compound & symmetry & case & method & theoretical electronic band gap [eV] & observed \\
\hline
K3Pr2YS6 & C2/m & - & r2SCAN & 0.65 & - \\
Y2Sc2CAs2 & I4/mmm & lattice parameters set to Y2Sc2CSb2 values & HSE06 & 0.00 & - \\
Hf2SSe3 & Pm & - & HSE06+D3(BJ) & 1.21 & Hf2SSe3 (alloy, P-3m1): band gap = 1.35 eV (300 K, optical absorption edge) \\
In4GaAlN6 & P3m1 & - & MN15 & 2.81 & - \\
ZrRhPtIn & I-4m2 & - & r2SCAN+SOC & 0.00 & - \\
Y2PS & C2/m & - & HSE06 & 0.00 & - \\
ScZn2SbS3O3 & P1 & - & PBEsol & 0.88 & - \\
Tl2MnSnSe4 & I-42m & - & r2SCAN+rVV10 & 0.92 & - \\